DFT results

SevenNet-l3i5 (machine-learned potential) run on NbO2 [No. 205] finished: mean atomic volume = 11.2 Å3/atom; vs experiment: NbO2 (I41/a): volume = 11.59 Å³/atom (diffraction)
PW91 run on InScN2 [P-4m2] finished: conduction-band effective mass = 0.28 m₀
PBE+D3(BJ) run on TaPI [No. 156] (remark: doubtful) finished: DOS near EF (about ±0.4 eV) = 0.507 states/eV per atom
optB88-vdW run on GaAlP2 [No. 115] finished: ΔHf = -0.59 eV/atom
PBEsol run on CoZnSiO4 [No. 74], ε_biax = -2% in the (100) plane finished: mean atomic volume = 9.5 Å3/atom
PBEsol run on cubic Li3Sb finished: conduction-band effective mass = 0.36 m₀
LDA run on SnWS4 [P2/m] (remark: doubtful) finished: DOS near EF (about ±0.2 eV) = 0.262 states/eV per atom
HSE06 run on YLaSiGeO7 [No. 1], ε_biax = +3.6% in the (010) plane finished: calculated Eg (direct) = 6.015 eV
PET-OMat-S (machine-learned potential) run on Cr3P [No. 121] finished: G_VRH = 98.11 GPa, Young's modulus (Voigt–Reuss–Hill average) = 256.5 GPa, elastic constant C11 = 319.7 GPa, elastic constant C12 = 204.7 GPa, elastic constant C13 = 144.7 GPa, elastic constant C33 = 368.6 GPa
r2SCAN run on SnGeSeTe [No. 99] finished: calculated Eg (direct) = 0.441 eV
PBE run on TaFePt [No. 189] finished: ΔHf = -0.27 eV/atom
rigid-ion Morse (force field) run on MgZnSn2O6 [R3], at 2 GPa finished: mean atomic volume = 11.2 Å3/atom
optB88-vdW run on TaWCr2P4 [No. 38] finished: DOS near EF (about ±0.2 eV) = 0.435 states/eV per atom
PBEsol run on 3C-SiC finished: total energy with respect to the R3m structure = 0.41 meV atom⁻¹
r2SCAN+rVV10 run on W2Sn2S3Se5 [Pm] finished: calculated bandgap energy = 0.00 eV
WC run on TiCrRu2N4 [P3m1], at 2.5 GPa finished: DOS near EF (about ±0.2 eV) = 0.643 states/eV per atom
HSE06 run on As3In2GaSe6Te3, sheet finished: calculated Eg (direct) = 1.165 eV
PBEsol run on SnGeS2 [No. 123] finished: K0 = 65 GPa
LDA run on MoSnS2Se2, sheet finished: ΔHf = -0.38 eV/atom
r2SCAN+D3(BJ)-ATM run on In7PAs6 [R3], +3% biaxial strain in the (11-20) plane finished: mean atomic volume = 28.8 Å3/atom
HSE06@PBE run on BaMgTe2O7 [No. 40] finished: calculated Eg (direct) = 3.825 eV
PBE+D3(BJ) run on WVAs2Cl2 [No. 187], at 4 gigapascals finished: lattice parameter a = 2.937 Å, lattice parameter c = 13.17 Å, crystal density = 7.685 g/cm^3, mean distance to the closest neighbouring atom = 2.529 Å, shortest Cl–X distance (X in the first shell) = 2.510 Å, distance from Cl to its farthest first-shell neighbor = 2.510 Å
SevenNet-0 (machine-learned potential) run on Hg2ClI [No. 107] finished: ΔHf = -0.49 eV/atom
rev-vdW-DF2 run on SnZnO2 [No. 99] finished: mean atomic volume = 17.1 Å3/atom